DFT results

Formula, Space group, Case, experiment, Functional, Result
osmium, P63/mmc, "(0001) in-plane biaxial strain of +1.6%, no out-of-plane cell relaxation", -, PBEsol, "resistivity–mean free path product in the basal plane 6.627 10⁻¹⁶ Ω m²; bulk resistivity × MFP, c direction 4.397 10⁻¹⁶ Ω m²; strain energy 22.22 meV/atom; average in-plane stress (tensile positive) 14.98 GPa"
Al2InN4Sc, R-3m, -, -, PBE, volume per atom 10.4 A^3/atom
2H-silicon carbide, P63mc, "(0001) in-plane biaxial strain of +1.6%, no out-of-plane cell relaxation", "unstrained SiC (cubic, F-43m): smallest direct gap 6.0 eV (300 K)", PBE+D3(BJ), computed lowest direct band-gap energy E_dir 3.763 eV
Na5Rb, P-3m1, -, -, TPSS, average DOS within approximately ±0.4 eV of the Fermi level 0.548 states/eV per atom
zinc-blende InP, F-43m, -0.75% uniaxial strain along [001], unstrained InP (F-43m): volume 25.41 Å³/atom (diffraction), GFN1-xTB (tight binding), volume per atom 26.6 A^3/atom
half-Heusler MgPtSb, -, -, -, PBEsol, bulk modulus B0 103 GPa
aluminum arsenide, -, at p = 8 GPa, "AlAs (zincblende, F-43m) at ambient pressure: band gap 2.23 eV (0 K)", GW (G0W0@PBE), computed band gap 1.89 eV
AlBPSb, P3m1, -, -, LAK, hole effective mass (harmonic mean over directions) 0.267 m₀